First-principles data

DFT-PBE gives Ca2LaBiO6 (calcium lanthanum bismuth oxide) (space group Pc, #7) a mean atomic volume of 15 Å³ per atom.
DFT-PBE gives BaSi3 (barium silicide) (space group I4/mmm, #139) a ΔE_f of -0.2 eV per atom.
DFT (r2SCAN) gives LuMg3 intermetallic (space group R-3m, #166) a crystal density of 4.26 g/cc, an energy above the convex hull of competing phases of 24 meV per atom, a cohesive energy of 2.38 eV per atom and a total density of states (TDOS) at E_F of 0.88 per eV per atom.
DFT (r2SCAN) gives Sc9Ru4Rh3 intermetallic (space group Pm-3m, #221) a crystal density of 6.79 g/cc, a cohesive energy of 5.54 eV per atom and a total density of states (TDOS) at E_F of 0.56 per eV per atom.
In experiments on Al4CO4 (Cmc21), the volume is 12.46 Å³/atom (diffraction). DFT-PBE predicts that Al4CO4 (space group Cmc2_1, #36) has a mean atomic volume of 13 Å³ per atom.
When SiO2 (quartz, P3121) is measured, the band gap is 9.0 eV (approximate). DFT (r2SCAN) predicts that α-cristobalite SiO2 (space group P41212) has a calculated band gap of 6.3 eV.
PBE0 gives perovskite KNiF3 a magnetic moment per atom of 0.0 Bohr magnetons per atom.
DFT (r2SCAN) gives Lu2ScIr2 intermetallic (space group R-3, #148) a magnetic moment per atom of 0.0 Bohr magnetons per atom.
hybrid DFT (HSE06) gives Cs2LiLuF6 (cesium lithium lutetium fluoride) (space group Fm-3m, #225) a calculated direct gap E_g^dir of 9.53 eV.
DD-r2SCANH with spin-orbit coupling predicts that lithium niobite (LiNbO2) has a DD-r²SCANH E_g(min. direct) − E_g(fundamental) of 0.00 eV.
r2SCAN+rVV10 gives MnGeTe2 (space group Pmn2_1, #31) a mean atomic volume of 29 Å³ per atom.
DFT (r2SCAN) predicts that Lu6Co6Ni16Al intermetallic (space group R-3m, #166) has a largest atom-resolved magnetic moment of 1.65 Bohr magnetons, a μ_0M of 0.39 T, a spin polarization ratio at the Fermi energy (absolute value) of 58 % and an E(lowest non-FM order) − E(FM) of 64 meV per magnetic atom.